Within LDA, BaLaAu2Sn2 (P-3m1) (+1.5% uniaxial strain along [0001]) is found to have a density of states within about 0.2 eV of the Fermi level of 0.672 states/eV per atom. Within r²SCAN, In2AlP2As (P3m1, #156) ((0001)-plane biaxial strain: +1%) is found to have a lattice constant a of 4.163 Å, a lattice constant c of 10.03 Å, a density of 4.339 g/cm³, a mean distance to the nearest neighbour of 2.482 Å, a shortest distance from Al to its first shell of neighbours of 2.358 Å and a longest distance from Al to its first shell of neighbours of 2.516 Å. GaB2NAs2 (P3m1) was studied in PET-MAD-S 1.6 (machine-learned potential), where its volume equals 13.0 Å³/atom. Within GGA-PBEsol, RbKSb2S4 (C2) is found to have a calculated smallest direct gap of 1.599 eV. Within HSE03, Be3ZnSeTe3 (Pm, #6) is found to have a volume of 22.6 Å³/atom. Within HSE06, Ti5Mo4Al (P4/mmm, #123) is found to have a volume of 15.8 Å³/atom. 1T-Gd2CCl2 (P-3m1, #164) was studied in SevenNet-l3i5+D3(BJ) (machine-learned potential), where its volume equals 22.1 Å³/atom. When it is measured, the volume is 23.20 Å³/atom (diffraction). Within vdW-DF3-opt2, NaBaP (P4/nmm, #129) is found to have a volume of 28.0 Å³/atom. In the lab, NaBaP (P-62m) shows a volume of 28.37 Å³/atom (diffraction). Within PET-MAD-S 1.6 (machine-learned potential), CdZn4SeTe4 (R3m, #160) ((10-10)-plane biaxial strain: -1.2%) is found to have a volume of 28.2 Å³/atom. Within SevenNet-l3i5 (machine-learned potential), BaCuAlSi2 (I-4m2) (-0.8% uniaxial strain along [001]) (remark: without LO-TO splitting) is found to have a top optical phonon of 305 cm-1. NbC (Cmcm, #63) was studied in HSE06, where its density of states within about 0.2 eV of the Fermi level equals 0.250 states/eV per atom and its mean Fermi velocity equals 7.358 10⁵ m/s. Within HSE06+BSE, Sr2SSe (P4/mmm) is found to have a refractive index at 589 nm with excitons of 2.455. Within GGA-PBEsol, Hg2OS (Cm) (remark: without LO-TO splitting) is found to have a top optical phonon of 432 cm-1. VRuRhPt (Pmmm, #47) was studied in PET-OMat-S (machine-learned potential), where its shear modulus (Hill average) equals 153.0 GPa, its Young's modulus (Hill average) equals 382.7 GPa, its Poisson's ratio (Hill average) equals 0.250, its longitudinal speed of sound in a polycrystal equals 5.875 km/s, its transverse speed of sound in a polycrystal equals 3.391 km/s and its elastic Debye temperature equals 464.6 K. Within GGA-PBEsol, TiVW (P3m1) is found to have a volume of 14.8 Å³/atom. GeSi9C2 (Pmm2) (+2.4% uniaxial strain along [100]) was studied in HSEsol, where its volume equals 16.4 Å³/atom. Within r²SCAN+rVV10, CoI3 (R-3, #148) (P = 3 GPa) is found to have a lattice constant a of 6.496 Å, a lattice constant c of 18.31 Å, a density of 6.548 g/cm³, a mean distance to the nearest neighbour of 2.562 Å, a shortest distance from I to its first shell of neighbours of 2.562 Å and a longest distance from I to its first shell of neighbours of 2.569 Å. LuCuO2 (P6_3/mmc, #194) ((10-10)-plane biaxial strain: -1%) was studied in GGA-PBEsol, where its lowest optical phonon at the zone centre (negative if imaginary) equals 23.50 cm⁻¹, its mean electronic relative permittivity equals 5.279 and its long-wavelength refractive index (mean over directions) equals 2.298. MgCdZn2Se4 (R3m, #160) was studied in r²SCAN+D3(BJ), where its hole mass (harmonic mean over directions) equals 0.411 m_e. AuCNS (R3m, #160) was studied in r²SCAN (remark: without LO-TO splitting), where its top optical phonon equals 2191 cm-1. Within HISS, L12 MnNi3 (Pm-3m, #221) (uniaxial strain ε = -2% along [001]) is found to have a calculated band gap of 0.00 eV. When unstrained MnNi3 (ordered fcc, Pm-3m) is measured, the band gap is 0 eV (metallic, no gap). Within r²SCAN, RbBaSb (F-43m, #216) is found to have a mean electron mass of 0.24 m_e. YHfZr2N (P4/mmm) was studied in GGA-PBEsol, where its lowest optical phonon at the zone centre (negative if imaginary) equals 114.7 cm⁻¹. Within HSE06, Mg5Se2Te3 (I-4m2, #119) (+1.6% [001] uniaxial strain, lateral dimensions fixed) is found to have a calculated smallest direct gap of 2.949 eV.